With r2SCAN, we obtain for w-boron nitride (+3% biaxial strain in the (0001) plane) a low-frequency dielectric constant of 7.2. In the lab, unstrained BN (phase not stated) shows a static permittivity of 7.1.
With TASK, we obtain for rutile hafnium oxide (-3% uniaxial strain along [100], other dimensions held) a computed electronic band gap of 5.64 eV. Experiment gives unstrained HfO2 (phase not stated) a band gap of 5.65 eV (indirect).
With LAK, we obtain for HfZrTi2O8 [C2/m] (+1% biaxial strain in the (100) plane, other dimensions held) a computed electronic band gap of 2.52 eV.
With r²SCAN+rVV10, we obtain for Hf2Zr2N3 [R3m] (+0.8% biaxial strain in the (0001) plane) a density of states within about 0.2 eV of the Fermi energy of 0.629 states/eV per atom.
Calculations on α-germanium telluride with HSE06 yield a computed electronic band gap of 0.83 eV. Experiment gives it an optical gap of 0.8 eV (crystalline, approximate absorption edge, probably Burstein-shifted above the true gap).
Calculations on MgZnO2 [Pmc21] with r2SCAN yield an isotropic shear modulus μ (Hill approximation) of 46.18 GPa and a Hill-averaged Young's modulus of 124.5 GPa.
Calculations on InSbAl2As4 [Pm] with LDA yield a density of 4.814 g/cm3, an average nearest-neighbor distance of 2.492 Å, a lattice parameter a of 6.163 Å, a b-axis lattice constant of 4.087 Å, a lattice constant c of 8.158 Å and an angle between the a and c axes of the conventional cell of 97.74 degrees.
With PBEsol, we obtain for bismuth antimonide (BiSb) [R3m] (+4.5% uniaxial strain along [0001]) a total energy per atom referenced to zero strain of 6.012 meV per atom and an axial stress under uniaxial loading (tensile positive) of 1.220 GPa.
With WC+SOC, we obtain for Ta2WGe6 [C222] (-4.5% uniaxial strain along [100]) a density of states within about 0.2 eV of the Fermi energy of 0.328 states/eV per atom.
Calculations on Cd3Zn2S5 [R3m] (-1% uniaxial strain along [11-20]) with PBE yield a lattice constant c of 50.19 Å, a density of 4.427 g/cm3, an average nearest-neighbor distance of 2.449 Å, a distance from zinc to the closest atom in its first coordination shell of 2.346 Å, a distance from Zn to its farthest first-shell neighbor of 2.443 Å and a mean lateral strain ε_lat of 0.317 %.
With PBE, we obtain for Ti4Ni4GeSi3 [Pm] a density of states within about 0.4 eV of the Fermi energy of 0.532 states/eV per atom.
Calculations on MgB2I8 [P-3m1] with PBE0@PBE yield a computed E_g^dir of 2.439 eV.
Calculations on HfNbCN [P3m1] with WC yield a density of states within about 0.2 eV of the Fermi energy of 0.179 states/eV per atom and an average band velocity magnitude at E_F of 4.671 10⁵ m/s.
Calculations on YScInN3 [P3m1] (on the lattice of YScGaN3) with GW (G0W0@PBEsol) yield a computed E_g^dir of 2.900 eV.
With rev-vdW-DF2, we obtain for tin carbide (SnC) [P63/mmc] a mean atomic volume of 20.7 Å³ per atom.
With PBE, we obtain for CaAl2Si2-type BaMg2As2 [P-3m1] a density of 4.049 g/cm3, an average nearest-neighbor distance of 2.851 Å, a lattice parameter a of 4.518 Å, a lattice constant c of 7.790 Å and an average As-site bond length (4 nearest neighbors) of 2.729 Å.
Calculations on TiSi3O8 [P-4m2] (+2% uniaxial strain along [001], other dimensions held) with PBEsol+D3(BJ)-ATM yield a computed electronic band gap of 4.07 eV.
Calculations on GST (Ge2Sb2Te5) [Cm] with PET-OMat-S (machine-learned potential) yield a mean atomic volume of 32.3 Å³ per atom.
With PBE, we obtain for SrCaC2O6 [Pmc21] a mean atomic volume of 12.8 Å³ per atom. Experimentally, it has a volume of 12.24 Å³/atom (diffraction).
Calculations on Pb4S3Se [Cmmm] (+1.5% biaxial strain in the (001) plane) with LDA yield a total energy per atom referenced to zero strain of 3.807 meV per atom and an average in-plane normal stress (+ tensile, − compressive) of 1.600 GPa.
Calculations on Co3Pd4Ni3 [Cm] (-0.8% uniaxial strain along [100]) with EAM (force field) yield a mean atomic volume of 12.7 Å³ per atom.
With PBE, we obtain for WReO6 [P4/mmm] (-0.75% biaxial strain in the (001) plane) a density of states within about 0.2 eV of the Fermi energy of 0.167 states/eV per atom, a total energy per atom referenced to zero strain of 3.332 meV per atom and an average in-plane normal stress (+ tensile, − compressive) of -5.114 GPa.
With PBEsol, we obtain for zinc aluminate spinel [Fd-3m] (+2.25% uniaxial strain along [111], other dimensions held) a computed E_g^dir of 3.692 eV.
With PBEsol, we obtain for Ti4AgCu3 [Amm2] (+2% biaxial strain in the (001) plane, other dimensions held) a density of states within about 0.2 eV of the Fermi energy of 0.627 states/eV per atom, a total energy per atom referenced to zero strain of 9.987 meV per atom and an average in-plane normal stress (+ tensile, − compressive) of 5.539 GPa.